First-principles data

## Ni3InSn2 (P6/mmm), -1.5% biaxial strain in the (0001) plane
DFT-PBEsol results
density of states within about 0.2 eV of the Fermi energy: 0.382 states/eV per atom
ΔE vs. the undeformed cell: 6.582 meV/atom
average in-plane stress (σxx + σyy)/2 (tensile > 0): -4.316 GPa

## NbW2MoC4 (Cmm2)
PET-OMat-S (machine-learned potential) results
enthalpy of formation: -0.20 eV atom⁻¹

## NbRuRhCu (Pmmm), on the lattice of NbRuNiCu
DFT-r2SCAN results
electron-phonon resistivity at 300 K: 24.6 μΩ-cm

## Rb2AuAs (Cmcm), on the lattice of Cs2AuAs
DFT-HSE06 results
remark: without LO-TO splitting
highest-frequency Γ mode without LO–TO splitting: 194 cm⁻¹

## tetragonal SiS2 (I-42d)
DFT-HSE06 results
computed minimum direct energy gap: 4.346 eV

## Mg2Hg2Te3Se (Fmm2)
mBJ results
harmonic average of the effective mass of holes over crystal directions: 0.329 mₑ

## Bi2SiO5 (Cmc21), +2.4% shear strain between [001] and [010]
DFT-r2SCAN results
remark: without LO-TO splitting
highest-frequency Γ mode without LO–TO splitting: 1035 cm⁻¹

## Pd2AuSn2 (P3m1)
r2SCAN-L results
density of states within about 0.2 eV of the Fermi energy: 0.320 states/eV per atom

## Ba2Mg3In (R-3m), on the lattice of Ba2Mg3Al
HISS results
computed energy gap: 0.00 eV

## Ag3BiSe4 (C2/m)
DFT-HSE06 results
density of states within about 0.2 eV of the Fermi energy: 0.290 states/eV per atom

## Al3P2As (Cm)
GW (G0W0 from r2SCAN) results
computed minimum direct energy gap: 2.404 eV

## Zn2Ge2P3Sb (C2)
HISS+SOC results
computed minimum direct energy gap: 1.703 eV
harmonic average of the effective mass of holes over crystal directions: 0.199 mₑ

## ordered SnS0.25Se1.75 (P3m1)
r2SCAN+D3(BJ) results
computed energy gap: 0.92 eV

## Pb2CdI6 (P-31m)
SCAN+rVV10 results
V/N: 40.7 Å^3/atom

## GeHfO3 (R3m)
DFT-PBEsol results
remark: without LO-TO splitting
highest-frequency Γ mode without LO–TO splitting: 652 cm⁻¹

## Zr2Cu2Si2AsP (P4mm)
DFT-r2SCAN results
V/N: 15.7 Å^3/atom

## CsRbS (P4_2/mmc)
DFT-PBEsol results
min. optical phonon freq. at Γ (imag. as negative): 40.50 cm⁻¹

## chalcopyrite CuInSe2 (I-42d), +2.4% biaxial strain in the (110) plane
PET-OMat-S (machine-learned potential) results
V/N: 26.1 Å^3/atom
experimental value: unstrained CuInSe2 (I-42d): volume = 24.24 Å³/atom (diffraction)

## AgNCO (Cmcm), +1% biaxial strain in the (100) plane
rVV10 results
min. optical phonon freq. at Γ (imag. as negative): 28.10 cm⁻¹

## Ti4NiAg (P4/mmm)
PET-OMat-S (machine-learned potential) results
V/N: 16.0 Å^3/atom

## CoNiAl5 (Cm)
DFT-r2SCAN results
density of states within about 0.2 eV of the Fermi energy: 0.456 states/eV per atom

## Ba2Sr2P2O (I4/mmm), +2% biaxial strain in the (001) plane
GW (G0W0 from r2SCAN) results
computed minimum direct energy gap: 1.554 eV

## RbPbTlBr6 (P312), +1.5% biaxial strain in the (11-20) plane, other dimensions held
DFT-r2SCAN results
remark: without LO-TO splitting
highest-frequency Γ mode without LO–TO splitting: 142 cm⁻¹

## N3Cl (Cmc2_1)
rVV10 results
remark: without LO-TO splitting
highest-frequency Γ mode without LO–TO splitting: 2069 cm⁻¹